First-principles data

HSE06 run on Li2CO3 (C2) finished: calculated direct band gap = 7.55 eV [experimental value: Li2CO3 (C2/c): optical gap 7.5 eV (roughly, between 7.1 and 7.6 eV by the onset's assumed shape, at 295 K, by reflection electron energy loss spectroscopy)]
HSE06 run on LiCaTiF6 (P-31c) finished: calculated direct band gap = 3.37 eV
r2SCANh run on Al1 O4 W1 (C2/m, monoclinic) finished: calculated direct band gap = 2.21 eV, crystallographic density D_x = 7.75 g/cm^3 [experimental value: density 7.69 g/cm³ (single crystal)]
HSE06 run on alpha-NO2 finished: calculated direct band gap = 4.45 eV
HSE06 run on Cl4 Nb1 (C2/m, monoclinic) finished: calculated direct band gap = 2.07 eV
HSE06 run on F6 K2 Zr1 (Fm-3m, cubic) finished: calculated direct band gap = 9.11 eV, crystallographic density D_x = 2.82 g/cm^3 [experimental value: F6 K2 Zr1 (monoclinic, C2/c): density 3.58 g/cm³]
HSE06 run on Zn5(ClO4)(NO3)9 (P1) finished: calculated direct band gap = 4.46 eV
HSE06 run on HfS2 (P-3m1) finished: calculated direct band gap = 2.87 eV
HSEsol run on As1 Ba1 Na1 (P63/mmc, hexagonal) finished: calculated direct band gap = 1.30 eV, crystallographic density D_x = 4.44 g/cm^3, signed distance to the hull of all other phases (positive above) = 56 meV per atom
HSE06 run on Al1 Mg2 O6 Ta1 (R3, rhombohedral) finished: calculated direct band gap = 6.41 eV, crystallographic density D_x = 5.84 g/cm^3, signed distance to the hull of all other phases (positive above) = 48 meV per atom
r2SCAN run on In1 Li1 S2 (Pm, monoclinic) finished: calculated direct band gap = 1.71 eV [experimental value: In1 Li1 S2 (orthorhombic, Pna21): band gap 3.57 eV]
HSE06 run on B1 Li2 O2 (C2/m, monoclinic) finished: calculated direct band gap = 4.07 eV, crystallographic density D_x = 1.89 g/cm^3, signed distance to the hull of all other phases (positive above) = 77 meV per atom
HSE06 run on C1 N2 Na2 (C2/m, monoclinic) finished: calculated direct band gap = 4.71 eV
HSE06 run on Os2 Sn1 Th1 (Fm-3m, cubic) finished: calculated direct band gap = 0.47 eV
r2SCAN+D4 run on F1 S1 Sb1 (P21, monoclinic) finished: calculated direct band gap = 1.63 eV
HSE06 run on Ga2(PO4)F3 (R3) finished: calculated direct band gap = 5.66 eV